DFT results

crystal	space group	system	method	remark	result	experiment
Mn2NbVO8	P2/m	-	rMS-RPBEl	-	calculated bandgap 0.00 eV	-
NbS	P-6m2	biaxially strained by +1.5% in the (0001) plane	SG4	-	density of electronic states g(E) within roughly 0.2 eV on either side of the Fermi level 0.610 states/eV per atom; Fermi-surface average of v_F 5.721 10⁵ m/s; E(ε) − E(0) 6.485 meV/atom; average of the two in-plane principal stresses (tension taken as positive) 4.679 GPa	-
Cr5B3	I4/mcm	biaxially strained by +0.75% in the (001) plane	HSE	-	volume per atom 8.9 Å³ per atom	unstrained Cr5B3 (I4/mcm): volume 9.91 Å³/atom (diffraction)
Mo4W5	C2/m	-3% biaxial strain in the (001) plane	TM	-	density of electronic states g(E) within roughly 0.2 eV on either side of the Fermi level 0.512 states/eV per atom	-
Na2ZnSiSe4	I-4	under 6 GPa	TASK	-	electron band mass 0.85 mₑ	-
Pb3SnS3Te	Amm2	-	HSE	-	calculated bandgap 0.31 eV	-
Ga4SiC4	P63mc	+0.75% biaxial strain in the (0001) plane	TASK	-	calculated E_g^dir 2.395 eV	-
Ta2Pb	I4/mmm	-	PET-OMat-S (machine-learned potential)	-	formation energy per atom 0.35 eV/atom	-
RbBeP	P6_3/mmc	-	PBEsol+D3	-	C33 85.57 GPa; C44 20.01 GPa; VRH Poisson's ratio 0.202; aggregate compressional wave velocity V_P 5.304 km/s; speed of sound (shear waves, polycrystal) 3.241 km/s; Debye temperature Θ_D from the average sound velocity 383.2 K	-
AgPO3	R-3	-	DFT-LDA	-	C33 253.2 GPa; C44 26.01 GPa; VRH Poisson's ratio 0.343	-
Pb2Lu2O5	P4/mmm	-	MACE-MPA-0 (machine-learned potential)	without LO-TO splitting	highest optical phonon frequency at Γ 704 cm⁻¹	-
PbHg2ZnTe4	P-4m2	-	r²SCAN	-	formation energy per atom -0.27 eV/atom	-
Ni4Au3	I4/mmm	magnetic ordering: ferromagnetic	r2SCAN-L	doubtful: it includes the strain energy of another functional's geometry	formation energy per atom 0.11 eV/atom	-
CBrN	R3m	-	DFT-LDA	-	formation energy per atom 0.41 eV/atom	CBrN (Pmmn): formation enthalpy 32.5 kcal/mol (298 K, alkaline hydrolysis calorimetry)
CoNiIn12	I4/mmm	-	r²SCAN	-	volume per atom 23.2 Å³ per atom	-
InNiSb	F-43m	-	DFT-LDA	-	density of electronic states g(E) within roughly 0.2 eV on either side of the Fermi level 0.362 states/eV per atom; Fermi-surface average of v_F 7.547 10⁵ m/s; G_H 39.78 GPa; aggregate Young's modulus Y (VRH) 106.0 GPa; C11 171.7 GPa; C12 72.46 GPa	-